the (100) HfZrN surface (#31) (t_film = 6.6 Å) was studied in r2SCAN+SOC, where its work function equals 3.14 eV. Within GGA-PBEsol, the (101) In surface (#139) (t_film = 13.5 Å) is found to have a work function of 3.96 eV. Experiment gives In (I4/mmm) a work function of 4.12 eV. Within GGA-PBEsol, the (11-20) Ta2BP surface (#166) (t_film = 5.0 Å) is found to have a work function of 4.58 eV. the (111) fluorite-type NiSi2 surface (t_film = 12.4 Å) was studied in GGA-PBEsol, where its work function equals 4.61 eV. Measurements on NiSi2 (Fm-3m) find a work function of 5.03 eV. Within GGA-PBEsol, a (001)-oriented film of IrO2 (thickness ≈ 10 Å, Ge substituted for the outermost Ir) is found to have a work function of 5.95 eV. Within r²SCAN, the (100) WPt3 surface (#139) (t_film = 5.9 Å) is found to have a work function of 5.33 eV. Within GGA-PBE, the (110) LaAg2 surface (#74) (t_film = 10.0 Å) is found to have a work function of 3.28 eV. the (11-20) InAuCuSb surface (#156) (t_film = 6.5 Å) was studied in GGA-PBEsol, where its work function equals 4.49 eV. Within GGA-PBE, a (111) film of Co (about 10 Å thick) (remark: doubtful: a missing or small moment may come from starting with too little spin, or none) is found to have a work function of 5.20 eV. the (100) WMoSi4 surface (#12) (t_film = 3.9 Å) was studied in revPBE, where its work function equals 4.34 eV. Within PBE+rVV10L, a (110)-oriented film of TiN (film thickness ~8 Å) is found to have a work function of 3.15 eV. Within LDA, As_Se (next to 3 Sb) in a sheet of GeSb2Se4 (with 6.25% arsenic and +2.4% equibiaxial strain in the sheet plane) (remark: doubtful) is found to have a work function of 5.64 eV. Within PBE+D3, the (010) In2GaAsSb2 surface (#44) (t_film = 6.7 Å) is found to have a work function of 4.59 eV. Within LDA, the (001) surface of β-ZrSi (Cmcm) (9.4 Å film) is found to have a work function of 3.85 eV. Within LDA, the (11-20) MgAl2 surface (#164) (t_film = 4.4 Å) is found to have a work function of 4.01 eV. the (0001) Fe2S3 surface (#167) (t_film = 9.3 Å) was studied in GGA-PBE (remark: doubtful), where its work function equals 4.92 eV. the (0001) ZnAg3 surface (#194) (t_film = 6.9 Å) was studied in r²SCAN, where its work function equals 4.42 eV. Within GGA-PBEsol, the (11-20) Hf4Al2CN surface (#164) (t_film = 8.0 Å) is found to have a work function of 3.31 eV. Within PBEsol+D3(BJ), a nanosheet of LaI2 (#139) (number of layers: 2) is found to have a work function of 3.90 eV. Within PBE+rVV10L, a nanosheet of Ta2Nb2Se3STe4 (remark: doubtful) is found to have a work function of 5.14 eV. Within GGA-PBE, the (11-20) HfZrN2 surface (#187) (t_film = 7.9 Å) is found to have a work function of 3.85 eV. The (100) surface of HfIrSi2 (Pmn21) (8.1 Å film) was studied in revPBE, where its work function equals 4.39 eV. the (110) fluorite-type Al2Cu surface (#225) (t_film = 8.1 Å) was studied in GGA-PBEsol, where its work function equals 4.59 eV. A nanosheet of beta-MoTe2 (1 monolayer) was studied in LDA, where its work function equals 4.67 eV. In the lab, MoTe2 (1T' (monoclinic), P21/m) shows a work function of 4.5 eV (film, UPS). Within GGA-PBE, a nanosheet of NbMoS4 is found to have a work function of 6.01 eV. the (001) LiZn surface (#227) (t_film = 8.9 Å) was studied in rSCAN, where its work function equals 3.38 eV. The (010) surface of PdSe2 (Pa-3) (9.4 Å film) was studied in GGA-PBEsol, where its work function equals 4.82 eV. Experimentally, PdSe2 (puckered pentagonal layered, Pbca) has a work function of 4.88 eV (film, 20 layers, Kelvin probe force microscopy). Within GGA-PBE, the (010) WTiO4 surface (#65) (t_film = 13.9 Å) is found to have a work function of 4.78 eV. Within LDA, the (110) surface of CrFeCoZn (F-43m) (4.1 Å film) is found to have a work function of 4.45 eV. Within RPBE, the (001) fcc La surface (#225) (t_film = 10.3 Å) is found to have a work function of 2.59 eV. Experimentally, La (P63/mmc) has a work function of 3.3 eV (thermal work function). Within rev-vdW-DF2, a sheet of CrNbSe4 (P2/m) (1 layer) is found to have a work function of 5.30 eV. The (010) surface of Mo3Al (Immm) (4.4 Å film) was studied in PW91, where its work function equals 4.46 eV.